Relaxed structures from a DFT study of interstitial Ni in InSe (R3m)

They can include metastable forms and reference structures, such as a clean host or a free molecule. Learned potentials proposed many of the starting structures, and made any amorphous part.

A periodic cell (In24NiSe24), relaxed in DD-RSH-CAM:
49
Lattice="-8.0384 2.3205 -8.4174 -2.0096 -8.1217 -8.4174 -10.048 1.1602 8.4174" pbc="T T T"
In -10.014 -5.786 -14.083
Se -10.008 -3.494 -12.762
Se -8.086 -2.346 -9.771
Se -10.068 -5.815 -9.686
Se -6.07 -5.811 -9.745
Se -12.064 -2.304 -9.733
In -12.079 -4.622 -8.461
In -8.05 -4.636 -8.459
In -10.053 -1.171 -8.454
In -4.021 -4.858 -8.423
In -16.081 -4.656 -8.446
In -6.228 -1.073 -8.431
In -4.012 -4.851 -5.672
In -12.067 -4.623 -5.656
In -8.037 -4.633 -5.659
In -14.058 -1.156 -5.665
In -10.047 -1.17 -5.65
In -6.193 -1.077 -5.677
In -16.075 -4.653 -5.644
Se -4.004 -2.329 -4.688
Se -14.059 -5.764 -4.353
Se -10.05 -5.809 -4.426
Se -6.066 -5.808 -4.356
Se -16.064 -2.319 -4.411
Se -12.063 -2.309 -4.384
Se -8.063 -2.344 -4.351
Se -14.052 1.145 -4.382
Se -10.026 1.171 -4.429
Se -6.018 1.175 -4.359
Se -12.026 -4.646 -1.343
Se -8.053 -4.647 -1.266
Se -10.032 -1.182 -1.335
Se -6.021 -1.173 -1.312
Se -2.011 -1.156 -1.272
Se -16.06 2.337 -1.341
Se -12.067 2.349 -1.328
Se -14.075 -1.17 -0.958
In -12.032 -6.952 -0.052
In -10.066 -3.473 -0.028
In -6.029 -3.481 -0.045
In -8.039 -0.03 -0.041
In -4.036 0.005 -0.033
In -11.89 0.097 0.001
Ni -14.067 -1.168 1.4
In -10.052 -3.469 2.776
In -8.028 -0.024 2.765
In -4.026 0.011 2.769
In -11.876 0.097 2.753
Se -10.006 -1.177 4.078

A periodic cell (In24NiSe24), relaxed in DD-RSH-CAM:
49
Lattice="-8.0384 2.3205 -8.4174 -2.0096 -8.1217 -8.4174 -10.048 1.1602 8.4174" pbc="T T T"
In -10.022 -5.801 -14.087
Se -10.012 -3.506 -12.763
Se -8.078 -2.354 -9.776
Se -10.055 -5.813 -9.696
Se -6.059 -5.816 -9.743
Se -12.063 -2.304 -9.726
In -4.021 -4.809 -8.453
In -12.055 -4.615 -8.455
In -8.04 -4.637 -8.463
In -10.037 -1.162 -8.46
In -16.084 -4.668 -8.442
In -6.221 -1.064 -8.446
In -12.061 -4.606 -5.654
In -8.028 -4.626 -5.665
In -14.064 -1.169 -5.656
In -10.042 -1.161 -5.662
In -6.172 -1.083 -5.652
In -4.005 -4.816 -5.641
In -16.071 -4.661 -5.645
Se -4.005 -2.341 -4.523
Se -14.048 -5.771 -4.361
Se -10.045 -5.796 -4.429
Se -6.058 -5.822 -4.376
Se -16.077 -2.325 -4.406
Se -12.056 -2.299 -4.375
Se -8.066 -2.34 -4.354
Se -14.056 1.137 -4.382
Se -10.03 1.165 -4.418
Se -6.018 1.175 -4.359
Se -16.06 2.341 -1.352
Se -8.053 -4.653 -1.256
Se -12.03 -4.648 -1.325
Se -10.035 -1.175 -1.323
Se -6.031 -1.17 -1.307
Se -2.01 -1.152 -1.286
Se -12.051 2.349 -1.308
Se -14.094 -1.163 -1.131
In -10.065 -3.471 -0.022
In -6.029 -3.481 -0.037
In -8.038 -0.018 -0.037
In -4.031 -0.003 -0.038
In -11.937 0.073 -0.028
Ni -14.088 -1.153 1.387
In -10.059 -3.473 2.778
In -8.02 -0.013 2.765
In -4.026 -0.012 2.762
In -11.921 0.074 2.78
Se -10.006 -1.171 4.063
In -10.024 1.153 8.37

A periodic cell (In24NiSe24, charge +4), relaxed in DD-RSH-CAM with forces of up to 0.11 eV/Å left:
49
Lattice="-8.0384 2.3205 -8.4174 -2.0096 -8.1217 -8.4174 -10.048 1.1602 8.4174" pbc="T T T"
In -10.061 -5.837 -14.046
Se -10.021 -3.517 -12.803
Se -10.052 -5.783 -9.725
Se -6.062 -5.845 -9.747
Se -12.066 -2.309 -9.725
Se -8.064 -2.335 -9.712
In -4.051 -4.806 -8.512
In -8.041 -4.661 -8.466
In -16.075 -4.615 -8.458
In -12.036 -4.606 -8.459
In -10.077 -1.157 -8.467
In -6.165 -1.071 -8.5
In -4.039 -4.818 -5.594
In -8.029 -4.676 -5.649
In -16.06 -4.634 -5.641
In -12.026 -4.624 -5.635
In -14.064 -1.168 -5.642
In -10.067 -1.179 -5.63
In -6.161 -1.093 -5.584
In -12.045 2.257 -5.64
Se -4.004 -2.336 -4.639
Se -6.051 -5.869 -4.369
Se -14.044 -5.764 -4.359
Se -10.031 -5.804 -4.382
Se -8.059 -2.365 -4.379
Se -16.087 -2.324 -4.4
Se -12.061 -2.327 -4.374
Se -14.067 1.143 -4.389
Se -10.031 1.124 -4.369
Se -6.016 1.182 -4.363
Se -12.043 -4.654 -1.309
Se -8.065 -4.623 -1.283
Se -6.042 -1.152 -1.3
Se -2.005 -1.172 -1.314
Se -10.026 -1.135 -1.3
Se -16.078 2.364 -1.314
Se -12.046 2.389 -1.324
Se -14.071 -1.16 -1.045
In -10.063 -3.456 -0.052
In -6.038 -3.471 -0.058
In -8.017 0.034 -0.051
In -11.94 0.124 -0.097
In -4.02 -0.04 -0.05
Ni -14.074 -1.178 1.365
In -10.043 -3.482 2.774
In -8.004 0.013 2.781
In -11.923 0.1 2.816
Se -10.014 -1.166 4.025
In -10.072 1.149 8.362

A periodic cell (In24NiSe24, charge -2), relaxed in DD-RSH-CAM:
49
Lattice="-8.0384 2.3205 -8.4174 -2.0096 -8.1217 -8.4174 -10.048 1.1602 8.4174" pbc="T T T"
In -10.053 -5.806 -14.075
Se -10.187 -3.422 -12.956
Se -6.062 -6.008 -10.141
Se -8.218 -2.21 -10.12
Se -9.91 -5.726 -9.642
Se -12.064 -2.303 -9.626
In -4.357 -4.474 -8.69
In -7.715 -4.443 -8.675
In -6.035 -1.531 -8.676
In -12.003 -4.662 -8.46
In -16.06 -4.692 -8.419
In -20.073 -4.636 -8.416
In -14.114 -1.193 -8.407
In -9.946 -1.216 -8.448
Ni -6.014 -3.489 -7.075
In -11.976 -4.657 -5.688
In -16.064 -4.698 -5.63
In -14.1 -1.178 -5.623
In -9.94 -1.234 -5.626
In -7.702 -4.452 -5.469
In -4.343 -4.437 -5.455
In -6.046 -1.535 -5.478
Se -9.888 -5.732 -4.506
Se -12.049 -2.335 -4.454
Se -6.041 1.009 -4.535
Se -10.079 1.145 -4.481
Se -13.985 -5.796 -4.431
Se -16.136 -2.348 -4.401
Se -14.054 1.171 -4.448
Se -6.023 -5.979 -3.987
Se -8.193 -2.246 -3.981
Se -3.886 -2.196 -3.976
Se -13.901 -1.064 -1.704
Se -8.087 -4.678 -1.25
Se -12.166 -4.59 -1.164
Se -6.02 -1.199 -1.237
Se -1.999 -1.163 -1.175
Se -10.06 -1.118 -1.219
Se -16.064 2.204 -1.159
Se -12.024 2.284 -1.238
In -4.028 0.109 -0.062
In -10.091 -3.461 -0.015
In -12.175 -0.066 -0.019
In -8.01 0.046 -0.049
In -7.998 0.054 2.722
In -10.102 -3.453 2.77
In -12.172 -0.047 2.808
In -4.026 0.136 2.767
Se -10.021 -1.099 3.954

A periodic cell (In24NiSe24, charge -2), relaxed in DD-RSH-CAM:
49
Lattice="-8.0384 2.3205 -8.4174 -2.0096 -8.1217 -8.4174 -10.048 1.1602 8.4174" pbc="T T T"
In -10.059 -5.807 -14.071
Se -10.098 -3.471 -12.871
Se -6.105 -6.028 -10.213
Se -8.174 -2.153 -10.13
Se -10.013 -5.794 -9.786
Se -12.05 -2.301 -9.614
In -7.85 -4.515 -8.761
In -11.993 -4.677 -8.48
In -16.067 -4.686 -8.419
In -14.106 -1.185 -8.407
In -9.926 -1.21 -8.45
Ni -6.044 -3.569 -7.067
In -11.963 -4.653 -5.7
In -16.052 -4.674 -5.637
In -14.077 -1.17 -5.626
In -9.927 -1.213 -5.633
In -6.059 -1.51 -5.454
In -4.238 -4.477 -5.369
In -7.737 -4.5 -5.308
Se -6.029 1.031 -4.555
Se -13.978 -5.789 -4.451
Se -12.026 -2.331 -4.461
Se -14.056 1.187 -4.469
Se -10.095 1.156 -4.487
Se -9.949 -5.756 -4.42
Se -16.108 -2.331 -4.402
Se -3.916 -2.133 -3.955
Se -5.939 -6.013 -3.914
Se -8.184 -2.158 -3.949
Se -13.91 -1.045 -1.725
Se -8.076 -4.674 -1.247
Se -12.129 -4.605 -1.217
Se -6.021 -1.184 -1.216
Se -2.005 -1.154 -1.169
Se -10.091 -1.137 -1.212
Se -16.075 2.216 -1.151
Se -12.037 2.278 -1.222
In -14.393 -3.372 -0.374
In -16.068 -0.354 -0.276
In -8.037 0.051 -0.068
In -4.026 0.146 -0.065
In -12.044 -6.944 0.003
In -10.091 -3.475 -0.009
In -12.194 -0.074 -0.009
In -8 0.079 2.708
In -10.088 -3.46 2.777
In -12.178 -0.048 2.813
In -4.022 0.168 2.765
Se -10.015 -1.096 3.939

A periodic cell (In24NiSe24, charge -1, net moment 1 μB), relaxed in DD-RSH-CAM:
49
Lattice="-8.0384 2.3205 -8.4174 -2.0096 -8.1217 -8.4174 -10.048 1.1602 8.4174" pbc="T T T"
In -10.035 -5.816 -14.061
Se -10.027 -3.524 -12.786
Se -6.061 -5.907 -9.89
Se -8.123 -2.265 -9.862
Se -10.044 -5.805 -9.725
Se -12.076 -2.306 -9.68
In -7.959 -4.587 -8.553
In -12.038 -4.646 -8.462
In -16.088 -4.658 -8.437
In -10.036 -1.172 -8.447
Ni -5.976 -3.462 -7.063
In -12.031 -4.639 -5.671
In -16.077 -4.661 -5.638
In -7.921 -4.556 -5.553
In -4.044 -4.605 -5.573
In -14.088 -1.173 -5.639
In -10.04 -1.174 -5.64
In -6.049 -1.271 -5.547
Se -14.034 -5.791 -4.407
Se -10.014 -5.781 -4.428
Se -16.091 -2.332 -4.39
Se -12.068 -2.325 -4.409
Se -6.021 1.141 -4.395
Se -14.06 1.155 -4.414
Se -10.059 1.157 -4.419
Se -6.002 -5.89 -4.259
Se -8.144 -2.267 -4.204
Se -3.931 -2.28 -4.241
Se -13.979 -1.095 -1.477
Se -12.073 -4.653 -1.279
Se -8.067 -4.652 -1.267
Se -10.049 -1.158 -1.263
Se -6.03 -1.193 -1.28
Se -2.015 -1.163 -1.255
Se -16.083 2.339 -1.287
Se -12.056 2.325 -1.269
In -14.17 -3.426 -0.172
In -16.076 -0.08 -0.145
In -10.083 -3.483 -0.019
In -6.062 -3.499 -0.013
In -12.081 -0.01 -0.031
In -8.027 0.009 -0.045
In -4.034 0.017 -0.049
In -8.017 0.02 2.746
In -10.074 -3.492 2.78
In -12.067 -0.006 2.779
In -4.021 0.023 2.757
Se -10.019 -1.152 3.999
In -10.049 1.159 8.401

A periodic cell (In24NiSe24, charge +2, net moment 2 μB), relaxed in DD-RSH-CAM with forces of up to 0.11 eV/Å left:
49
Lattice="-8.0384 2.3205 -8.4174 -2.0096 -8.1217 -8.4174 -10.048 1.1602 8.4174" pbc="T T T"
In -10.019 -5.795 -14.071
Se -10.056 -3.463 -12.84
Se -6.048 -5.854 -9.773
Se -10.082 -5.821 -9.772
Se -8.087 -2.311 -9.775
Se -12.181 -2.245 -9.596
In -8.057 -4.652 -8.564
In -16.051 -4.68 -8.475
In -12.085 -4.692 -8.471
In -10.012 -1.131 -8.446
In -14.068 -1.149 -8.042
In -8.064 -4.662 -5.785
In -3.963 -4.668 -5.795
In -6.019 -1.105 -5.794
In -16.07 -4.633 -5.66
In -12.053 -4.641 -5.659
In -10.083 -1.143 -5.612
In -12.062 2.27 -5.613
In -14.065 -1.158 -5.281
Se -7.926 -2.37 -4.452
Se -4.116 -2.384 -4.45
Se -14.064 -5.799 -4.392
Se -10.014 -5.785 -4.434
Se -6.008 -5.692 -4.45
Se -6.007 1.129 -4.414
Se -10.021 1.172 -4.369
Se -16.15 -2.369 -4.301
Se -11.973 -2.379 -4.283
Se -14.077 1.259 -4.276
Ni -6.016 -3.507 -2.815
Se -12.001 -4.663 -1.354
Se -14.08 -1.176 -1.357
Se -16.069 2.374 -1.351
Se -1.996 -1.154 -1.282
Se -10.082 -1.149 -1.317
Se -12.06 2.283 -1.318
Se -7.883 -4.561 -1.212
Se -6.02 -1.301 -1.194
In -14.056 -3.521 -0.162
In -16.096 0.022 -0.161
In -10.061 -3.445 -0.06
In -8.09 -0.003 -0.062
In -12.028 -6.945 -0.034
In -12.114 -0.034 -0.037
In -3.979 0.01 -0.026
In -10.034 -3.486 2.753
In -12.021 0.016 2.787
In -8.031 0.006 2.753
Se -10.033 -1.167 4.019

A periodic cell (In24NiSe24), relaxed in HSE06:
49
Lattice="-8.0384 2.3205 -8.4174 -2.0096 -8.1217 -8.4174 -10.048 1.1602 8.4174" pbc="T T T"
In -10.022 -5.788 -14.088
Se -10.022 -3.494 -12.779
Se -10.055 -5.812 -9.685
Se -6.053 -5.802 -9.732
Se -12.066 -2.313 -9.708
Se -8.061 -2.343 -9.744
In -4.025 -4.778 -8.416
In -16.084 -4.663 -8.435
In -12.07 -4.637 -8.449
In -8.038 -4.639 -8.45
In -10.046 -1.174 -8.449
In -6.163 -1.1 -8.425
In -4.008 -4.78 -5.68
In -16.066 -4.655 -5.653
In -12.073 -4.624 -5.662
In -8.027 -4.629 -5.669
In -14.061 -1.167 -5.67
In -10.044 -1.172 -5.662
In -6.138 -1.109 -5.686
Se -4.009 -2.328 -4.615
Se -14.057 -5.786 -4.367
Se -10.05 -5.799 -4.439
Se -6.045 -5.804 -4.382
Se -16.074 -2.319 -4.417
Se -12.057 -2.31 -4.392
Se -8.051 -2.334 -4.371
Se -14.054 1.139 -4.397
Se -10.029 1.163 -4.433
Se -6.017 1.168 -4.385
Se -8.055 -4.652 -1.255
Se -12.041 -4.643 -1.311
Se -10.043 -1.171 -1.312
Se -6.026 -1.163 -1.292
Se -2.016 -1.158 -1.263
Se -16.066 2.328 -1.323
Se -12.066 2.335 -1.305
Se -14.076 -1.163 -1.052
In -12.036 -6.957 -0.042
In -10.066 -3.47 -0.017
In -6.037 -3.479 -0.032
In -8.044 -0.02 -0.029
In -4.034 0.013 -0.026
In -11.952 0.063 0.006
Ni -14.076 -1.155 1.383
In -11.939 0.061 2.743
In -10.061 -3.472 2.766
In -8.028 -0.019 2.758
In -4.023 0.005 2.759
Se -10.018 -1.171 4.051

A periodic cell (In24NiSe24, charge +2, net moment 2 μB), relaxed in DD-RSH-CAM:
49
Lattice="-8.0384 2.3205 -8.4174 -2.0096 -8.1217 -8.4174 -10.048 1.1602 8.4174" pbc="T T T"
In -10.054 -5.789 -14.078
Se -9.962 -3.532 -12.697
Se -9.998 -5.821 -9.768
Se -12.061 -2.328 -9.774
Se -8.069 -2.309 -9.72
Se -5.886 -5.709 -9.628
In -12.049 -4.675 -8.579
In -16.093 -4.65 -8.568
In -8.059 -4.612 -8.466
In -6.083 -1.15 -8.471
In -10.094 -1.188 -8.446
In -4.022 -4.633 -8.04
In -16.108 -4.66 -5.788
In -12.026 -4.667 -5.795
In -14.069 -1.101 -5.805
In -8.031 -4.638 -5.651
In -6.031 -1.163 -5.656
In -10.018 -1.135 -5.62
In -4.023 -4.638 -5.277
Se -12.172 -2.38 -4.453
Se -10.072 -5.775 -4.426
Se -14.063 -5.69 -4.439
Se -15.961 -2.369 -4.448
Se -8.037 -2.324 -4.389
Se -14.056 1.126 -4.414
Se -10.054 1.178 -4.393
Se -6.008 1.175 -4.447
Se -6.11 -5.855 -4.293
Se -4.026 -2.214 -4.279
Ni -14.038 -3.461 -2.821
Se -8.092 -4.632 -1.36
Se -16.113 2.309 -1.357
Se -12.073 2.266 -1.355
Se -2.017 -1.195 -1.31
Se -10.036 -1.146 -1.296
Se -6.026 -1.1 -1.345
Se -12.185 -4.566 -1.193
Se -14.072 -1.295 -1.193
In -6.047 -3.456 -0.171
In -3.999 -0.02 -0.056
In -0.029 -0.044 -0.057
In -10.019 -3.447 -0.048
In -12.023 0.005 -0.035
In -8.02 0.02 -0.038
In -10.082 -3.473 2.79
In -12.063 -0.03 2.794
In -8.012 0.013 2.761
In -4.029 0.007 2.758
Se -10.027 -1.156 4.027
